Computed values

InAu₂Sm in Fm-3m, No. 225 | the Hubbard-I limit (on PBEsol, with multiplets scaled to measurement) | 4f electron-addition energy relative to the Fermi level: 1.08 eV | mean lanthanide oxidation state in the Hubbard-I limit: 3
Sm3InN in Pm-3m | the Hubbard-I limit (on PBEsol, with multiplets scaled to measurement) | 4f electron-addition energy relative to the Fermi level: 1.30 eV | mean lanthanide oxidation state in the Hubbard-I limit: 3
SnPb₂Sm in P4/mmm, No. 123 | the Hubbard-I limit (on PBEsol, with multiplets scaled to measurement) | 4f electron-addition energy relative to the Fermi level: 0.30 eV | mean lanthanide oxidation state in the Hubbard-I limit: 3
Sm$_{2}$Mg$_{3}$In in R$\bar{3}$m | the Hubbard-I limit (on PBEsol, with multiplets scaled to measurement) | 4f electron-addition energy relative to the Fermi level: 0.43 eV | mean lanthanide oxidation state in the Hubbard-I limit: 3